Q: What does VASP (PBEsol) give for Si–5% Ge alloy with gallium doping of 10^18.1 cm⁻³, grown at 650 °C under a hydrogen partial pressure of 10^−1 bar and post-annealed at 300 °C (remark: in holes, at the solubility limit)?
A: The common logarithm of the doping limit per cubic centimetre is 19.37.

Q: What does a learned potential, on a structure that the potential relaxed and DFT didn't give for CsCuWTe4 in I-4?
A: The mean atomic volume of the structure optimised with a machine-learned potential and not with DFT is 33.27 Å³/atom, the MLIP formation energy (MLIP-relaxed structure, no DFT relaxation) is -0.331 eV per atom and the energy relative to competing phases from a machine-learning potential, on a geometry optimized with the potential but not with DFT is 84 meV atom⁻¹.

Q: What does r2SCAN give for hexagonal GdHTe in P-6m2?
A: The total magnetic moment per atom is 0.0 μB/atom.

Q: What does HSE06 give for tetragonal VO(PO4) in P4/n?
A: The theoretical energy band gap is 3.6 eV.

Q: What does our DFT code (PBEsol) give for HfO2: monoclinic HfO2 with 1 Ag, 1 F and 1 H added, in charge state +2, structure f63fd0?
A: The energy relative to the starting structure is -1.12 eV.

Task: estimate the r2SCAN result for LaYCu4 in P6/mmm.
Answer: D_calc 6.88 g/cc, cohesive energy 4.15 eV per atom and density of states at the Fermi level 0.54 per eV per atom

Q: What does RPBE give for the (010) orthorhombic CaPdAl2 surface in Cmcm?
A: The DFT-RPBE adsorption energy Ead of molecularly adsorbed N2 is -0.17 eV.

Task: estimate the DFT code (LDA, charged gate) result for H|Si1Ge1|Cl with 20×10¹² electrons per cm².
Answer: bandgap Stark shift -38 meV and capacitive equivalent thickness 1.61 nm

Task: estimate the VASP (PBEsol with hybrid band edges) result for diamond (C), doped with 10^20 cm⁻³ B, grown at 1700 °C.
Answer: log10 of the hole concentration in cm⁻³ 18.22 and chemical potential excess over saturation 0.165 eV

Q: What does VASP (PBEsol with hybrid band edges) give for CuBr grown in a hydrogen ambient (10^0 bar, 350 °C, anion share 0.4) with S at a doping level of 10^17 cm⁻³ (remark: hydrogen from H2 or its compound with the anion, whichever gives it the lower chemical potential)?
A: The log10 of the hole concentration in cm⁻³ is 15.76, the log10 of the compensating charge concentration in cm⁻³ is 20.02, the log10 of the solubility limit in cm⁻³ is 20.36 and the chemical potential excess over saturation is -0.577 eV.

Task: estimate the r²SCAN+rVV10 result for hexagonal RePd in P-6m2.
Answer: formation energy per atom 0.1 eV per atom

Task: estimate the PBE result for cubic Pt2Pb in Fd-3m.
Answer: formation energy per atom -0.1 eV per atom

Q: What does PET-MAD (on structures that it relaxed, not DFT) give for the (111) cubic PtZnSn surface in F-43m?
A: The activation energy for dissociative chemisorption of H2O(g) (ML potential energies and geometries) is 0.42 eV and the activation energy for H2O* dissociation (ML potential energies and geometries) is 0.88 eV.

Task: estimate the PBE result for monoclinic KTl3O2F4 in P2_1/m.
Answer: D_calc 7.05 g/cc, formation energy with respect to competing phases 37 meV atom⁻¹ and cohesive energy 3.36 eV per atom

Q: What does DD-r²SCANH with spin-orbit coupling give for 2H-CuInO2 in P63/mmc?
A: The Eg^dir − Eg (DD-r2SCANH) is 0.94 eV.

Q: What does r²SCAN+rVV10 give for trigonal Cs9Sb2I3 in P-3m1?
A: The D_calc is 3.11 g/cc, the formation energy with respect to competing phases is 318 meV atom⁻¹ and the cohesive energy is 2.00 eV per atom.

Q: What does r²SCAN+D4 give for rhombohedral ThTeF2 in R3m?
A: The cell volume per atom is 21 Å³/atom.

Task: estimate the DFT code (LDA) result for mixed Br/NC-terminated Si(111) (Br:NC = 2:1).
Answer: ΔE of the grafting reaction -0.622 eV per site, IP 6.56 eV and electron affinity 6.09 eV

Task: estimate the r2SCAN result for delafossite YCuO2 in R-3m.
Answer: cell volume per atom 15 Å³/atom

Q: What does RPBE energies in a Boltzmann average over cells with 0 to 3 CO give for Pd3Au/Pd(111) at −1% strain, 50 °C?
A: The CO coverage θ is 0.50 ML.

Q: What does HSE06 give for orthorhombic LiSn2N3 in Cmc2_1?
A: The theoretical energy band gap is 2.0 eV.

Q: What does HSE06 give for tetragonal Mg2BiI in I-42d?
A: The theoretical energy band gap is 1.6 eV.

Task: estimate the r²SCAN+rVV10 result for triclinic Tl8Si3Te3Se7 in P1.
Answer: D_calc 6.71 g/cc, formation energy with respect to competing phases 53 meV atom⁻¹ and cohesive energy 3.26 eV per atom

Q: What does the study of a defect (r²SCAN+rVV10, against HSE06's band edges) give for the point defect H(i) in monoclinic CsInS3 in P2_1/c?
A: The defect formation energy at mid-gap under the most favorable growth conditions is 0.69 eV.

Q: What does optB86b-vdW give for rhombohedral Nb2CCl2 in R-3m?
A: The total magnetic moment per atom is 0.0 μB/atom.

Task: estimate the DFT code (LDA) result for the Ca-first Sc3Si5-on-Si stack (plane 2 B occupancy 2/3, N_dop = 3 × 10²⁰ cm⁻³).
Answer: n-type Schottky barrier height 0.494 eV, ideal work of separation 2.37 J/m2, depth of the electron chemical potential in the slab's own bands 0.021 eV and log₁₀(p-type contact resistivity ρc) -9.18 Ω cm²

Q: What does r2SCAN give for trigonal Zr2HgBi2N in P-3m1?
A: The cell volume per atom is 24 Å³/atom.

In experiments on FeAl2 (P-1), the formation enthalpy is -81.59 kJ/mol (298 K).
Task: estimate the r2SCAN result for C11b FeAl2.
Answer: formation energy per atom -0.3 eV per atom

Experiment gives Sr3InP3 (Pnma) a volume of 27.47 Å³/atom (diffraction).
Q: What does r²SCAN+rVV10 give for orthorhombic Sr3InP3 in Pnma?
A: The cell volume per atom is 27 Å³/atom.

Task: estimate the r2SCAN result for orthorhombic LiCaSb in Pnma.
Answer: formation energy per atom -1.1 eV per atom

Q: What does r²SCAN+rVV10 give for the (001) tetragonal BaNi2Ge2 surface in I4/mmm (non-spin-polarized)?
A: The E_surf is 1.0 J/m2.

Task: estimate the r2SCAN result for monoclinic Cu2ZrGeS4 in Pm.
Answer: D_calc 4.68 g/cc